First-principles data

When Ta3Mo (Fm-3m) is calculated with PET-OMAD-S (machine-learned potential), the compression modulus is 194 GPa.

When B3 BeS (uniaxially strained by +1% along [110]) is calculated with PET-OMAD-S (machine-learned potential), the mean atomic volume is 14.2 Å3/atom.

In experiments on Ir (Fm-3m) at ambient pressure, the volume is 14.15 Å³/atom (diffraction). We ran PBEsol on fcc Ir (Fm-3m) (pressurized to 12 GPa) and found that its mean atomic volume is 13.7 Å3/atom.

In experiments on unstrained BaSe (Fm-3m), the band gap is 3.7 eV. When rock-salt BaSe (Fm-3m) (-2% isotropic strain within the (001) plane) is calculated with HSE06@PBE, the calculated band gap is 2.62 eV.